DFT results

When 6H-SiC (space group P63mc) (started as P63mc (form 2)) is calculated with SevenNet-0+D3(BJ) (machine-learned potential), the energy of formation is -0.33 eV/atom. Measurements on it find a formation enthalpy of -65.2 kJ/mol (6H, 298 K).

When AuCu<sub>5</sub>Sn<sub>6</sub> (space group P-3m1, No. 164) (uniaxial [0001] strain of +1.5%) is calculated with DFT (r2SCAN), the density of states within about 0.4 eV of the Fermi level is 0.310 states/eV per atom, the energy relative to the unstrained cell is 1.613 meV/atom and the uniaxial stress, positive in tension is 1.923 GPa.

We ran DFT (r2SCAN) on V7HgO12 (space group C2/m) and found that its largest spin moment on one atom is 1.910 μB.

We ran HSE06@PBE on InGaPAs (space group R3m, No. 160) (uniaxial [11-20] strain of -0.75%) and found that its calculated band gap is 0.76 eV.

When Li2MnF6 (space group P42/mnm) (-0.8% biaxial strain in the (001) plane) is calculated with RPBE, the hole mass (harmonic mean over directions) is 6.121 m_e and the largest spin moment on one atom is 2.644 μB.

When LiFeP (space group P4/nmm, No. 129) (uniaxial [001] strain of -1.5%) is calculated with DFT (PBEsol) (remark: without LO-TO splitting), the top optical phonon is 425 cm-1.

We ran PBEsol+D3(BJ) on Bi<sub>2</sub>Te<sub>2</sub>S (space group R-3m, No. 166) (+1.2% equibiaxial strain in (0001)) and found that its lowest optical phonon at the zone centre (negative if imaginary) is 46.01 cm⁻¹.

When AgInGe<sub>2</sub>O<sub>6</sub> (space group R-3, No. 148) is calculated with DFT (PBEsol), the energy of formation is -1.35 eV/atom.

When rock-salt VC is calculated with DFT (PBE), the density of states within about 0.2 eV of the Fermi level is 0.567 states/eV per atom, the mean Fermi velocity is 4.642 10⁵ m/s, the shear modulus (Hill average) is 216.8 GPa, the Young's modulus (Hill average) is 526.5 GPa, the elastic constant C11 is 649.1 GPa and the elastic constant C12 is 136.3 GPa. When it is measured, the shear modulus is 163 GPa (polycrystal, 298 K) and the Young's modulus is 422 GPa.

When Al4TeSeS2 (space group P3m1) (+3% strain along the [11-20] axis, no transverse cell relaxation) is calculated with PBEsol+D3(BJ), the calculated smallest direct gap is 0.738 eV.

When cubic perovskite AlBiO3 (space group Pm-3m) (at 10 GPa) is calculated with r2SCAN+SOC, the volume is 10.2 Å³/atom.

We ran DFT (PBE) on CrFeCo<sub>6</sub>Si<sub>8</sub> (space group R3, No. 146) (remark: doubtful: it includes the strain energy of another functional's geometry) and found that its energy of formation is -0.49 eV/atom.

When TiNbCN (space group P4/mmm) is calculated with DFT (r2SCAN), the volume is 10.5 Å³/atom.

When a nanosheet of WSSe (strained +0.75% along both in-plane axes) is calculated with DFT (PBE) (remark: doubtful), the electron affinity is 4.20 eV.

When Ga<sub>2</sub>AlP<sub>2</sub>As (space group P3m1, No. 156) is calculated with PET-MAD-S 1.6 (machine-learned potential), the elastic constant C44 is 40.32 GPa.

When Mg6AuAg (space group P4/mmm) (P4/mmm order with 67% unlike pairs) is calculated with r2SCAN+D4, the density of states within about 0.4 eV of the Fermi level is 0.311 states/eV per atom.

When Cd2Zn3S3Se2 (space group R3m) (+1.5% uniaxial strain along [0001]) is calculated with AM05+U, the calculated band gap is 1.36 eV.

When AlGaCO (space group R3m) (at 5 GPa) is calculated with DFT (PBE), the volume is 11.9 Å³/atom.

We ran DFT (r2SCAN) on Li<sub>2</sub>GeO<sub>3</sub> (space group Cmc2<sub>1</sub>, No. 36) (+0.5% equibiaxial strain in (010)) and found that its calculated smallest direct gap is 4.570 eV. In the lab, unstrained Li2GeO3 (Cmc21) shows an optical gap of 6.0 eV.

We ran PW91 on Ni2NBr (space group P3m1) and found that its energy of formation is 0.15 eV/atom.

We ran DFT (PBEsol) on alpha-Ga<sub>2</sub>O<sub>3</sub> (space group R-3c, No. 167) (+1.2% equibiaxial strain in (0001)) and found that its energy relative to the unstrained cell is 3.951 meV/atom and its mean in-plane stress, positive in tension is 5.344 GPa.

When HfZr<sub>2</sub>TaSe<sub>8</sub> (space group C2/m, No. 12) (+2.4% shear, axes [001] and [010]) is calculated with PBE+D3(BJ), the calculated band gap is 0.00 eV.

When 4H-Si (space group P63/mmc) is calculated with hybrid DFT (HSE06), the calculated band gap is 1.42 eV. Experiment gives Si (adamantine, Fd-3m) a band gap of 1.12 eV (300 K).

When MoP (space group I4<sub>1</sub>md, No. 109) is calculated with DFT (PBEsol), the elastic constant C13 is 167.6 GPa, the elastic constant C33 is 326.5 GPa, the elastic constant C44 is 111.8 GPa, the Poisson's ratio (Hill average) is 0.284, the longitudinal speed of sound in a polycrystal is 7.345 km/s and the transverse speed of sound in a polycrystal is 4.036 km/s.

We ran DFT (PBEsol) on Pd<sub>2</sub>PtCo<sub>3</sub>O<sub>6</sub> (space group C2/m, No. 12) (+1.5% equibiaxial strain in (010)) and found that its lattice constant a is 12.06 Å, its lattice constant b is 2.772 Å, its lattice constant c is 8.908 Å, its density is 9.184 g/cm³, its mean distance to the nearest neighbour is 1.920 Å and its shortest distance from Co to its first shell of neighbours is 1.886 Å.

When GeSi<sub>9</sub> (space group Cm, No. 8) is calculated with DFT (PBEsol), the lattice constant a is 12.79 Å, the lattice constant b is 3.863 Å, the lattice constant c is 9.444 Å, the density is 2.662 g/cm³, the mean distance to the nearest neighbour is 2.356 Å and the β of the conventional cell is 119.5 °.

We ran DFT (PBE) on Y<sub>6</sub>AlGaN<sub>8</sub> (space group C2/m, No. 12) and found that its density is 5.777 g/cm³, its mean distance to the nearest neighbour is 2.338 Å, its lattice constant a is 21.66 Å, its lattice constant b is 3.381 Å, its lattice constant c is 5.850 Å and its β of the conventional cell is 95.09 °.

We ran DFT (PBE) on KInP<sub>2</sub>Te<sub>7</sub> (space group C2, No. 5) and found that its density of states within about 0.4 eV of the Fermi level is 0.350 states/eV per atom.

We ran DFT (r2SCAN) on Nb<sub>4</sub>CN<sub>2</sub> (space group I4/mmm, No. 139) ((001)-plane biaxial strain: +1.5%, cell clamped out of plane) and found that its calculated band gap is 0.00 eV.

When KNbO<sub>3</sub> (space group Amm2, No. 38) ((100)-plane biaxial strain: +2%, cell clamped out of plane) is calculated with PET-OMat-S (machine-learned potential), the energy relative to the unstrained cell is 4.964 meV/atom and the mean in-plane stress, positive in tension is 2.631 GPa.

When In<sub>2</sub>GaAlO<sub>6</sub> (space group R3, No. 146) (uniaxial [11-20] strain of -1.5%) is calculated with DFT (r2SCAN), the calculated band gap is 2.86 eV.

When WC-type MoN (space group P-6m2) is calculated with DFT-LDA, the density of states within about 0.2 eV of the Fermi level is 0.517 states/eV per atom, the mean Fermi velocity is 6.524 10⁵ m/s and the energy relative to the P63/mmc structure is 93.49 meV/atom.